DFT results

Calculations on tetragonal MgCaS₂ (#141) with r2SCAN yield a modulus of rigidity of 46 GPa and an elastic modulus of 113 GPa.
Calculations on tetragonal Ru₄Nb₃Mg (#139) with r2SCAN yield a formation energy per atom of -0.37 eV per atom.
With r2SCAN, we obtain for cubic AlP (#203) a computed bandgap of 2.04 eV. Experimentally, AlP (zincblende, F-43m) has a band gap of 2.45 eV (298 K, indirect).
Calculations on orthorhombic Cu₆Pt₃Ge (#65) with r²SCAN+rVV10 yield a modulus of rigidity of 62 GPa and an elastic modulus of 169 GPa.
With HSE06+D3, we obtain for tetragonal AlRbTe₂ (#122) a computed bandgap of 3.01 eV.
Calculations on SrCa(SO4)2 (Pmmn) (gap: HSE06, wavelength: 589, thickness: 500) with r²SCAN with independent particles and HSE06's gap yield a spread in the absorption edge across light polarizations of 0.01 eV, a linear absorption coefficient at a wavelength of 589 nm of 0.00 per μm, a photovoltaic efficiency limit for an absorber thickness of 500 nm of 0.0 %, an ion-clamped dielectric constant within the independent-particle approximation (IPA) of 2.54 and an Abbe coefficient of 81.6.
With r²SCAN+D4, we obtain for orthorhombic TiTe₅(010) (#63) a WF of 4.48 eV.
Calculations on hexagonal Sn₃Ac(10-12) (#194) with r2SCAN yield a WF of 3.74 eV.
Calculations on monoclinic LiB₄N₄ (#12) with r²SCAN+rVV10 yield a modulus of rigidity of 70 GPa and an elastic modulus of 171 GPa.
With r2SCAN, we obtain for the (001) surface of NbV3O10 (P21) (remark: perhaps lowered by a distortion) an E_surf of 0.51 J/m^2.
Calculations on Mg2Cr3N5 (P63/mmc) with r2SCAN yield a mean atomic volume of 8.9 A^3/atom.
Calculations on tetragonal AlLaN₂ (#122) with r2SCAN yield a modulus of rigidity of 60 GPa and an elastic modulus of 157 GPa.
With r2SCAN, we obtain for cubic In₂AuPd (#225) a magnetic moment of 0.00 μB per atom.
With r2SCAN, we obtain for MoMnCo2 (Fm-3m) a formation energy per atom of -0.07 eV per atom.
With r²SCAN+rVV10, we obtain for CsBa4Si5 (Cmcm) a γ (most stable face and termination) of 0.17 J/m^2 and a work function ϕ of the energetically favoured termination of the easiest-to-form crystal face of 1.26 eV.
Calculations on tetragonal Gd₅Ba₂Te₇ (#139) with r2SCAN yield a modulus of rigidity of 21 GPa and an elastic modulus of 55 GPa.
Calculations on cubic In₂₆MoP₂₇ (#216) with r²SCAN+rVV10 yield a formation energy per atom of -0.31 eV per atom.
Calculations on monoclinic Sn₂Ti₅O₁₂ (#11) with r²SCAN+U+rVV10 yield a computed E_g^dir of 2.59 eV.
With G0W0 with spin-orbit coupling, we obtain for orthorhombic AlInO₃ (#62) a computed bandgap of 4.75 eV.
Calculations on CeOsSi (P4/nmm) with PBEsol yield a Hubbard-I f-to-conduction-band excitation energy of 1.2 eV.
With r2SCAN, we obtain for tetragonal Ti₂Ag₂La₂GeO₁₀ (#139) a formation energy per atom of -2.67 eV per atom.
With an estimate of Ce³⁺'s light (r²SCAN+U ΔSCF and a learned potential's force constants, scaled to measurement), we obtain for tetragonal Mg₅Ba₅Li₄K₆H₃₀ (#82) (remark: in a strongly distorted host) an estimated E_em (Ce³⁺, 5d→4f) of 1.47 eV.
With r²SCAN+rVV10, we obtain for triclinic In₂Y₃RbSe₆ (#2) an energy relative to the most stable decomposition products of 20 meV atom⁻¹.
Calculations on rhombohedral TaInSrBaO₆ (#146) with r2SCAN yield a computed bandgap of 4.96 eV.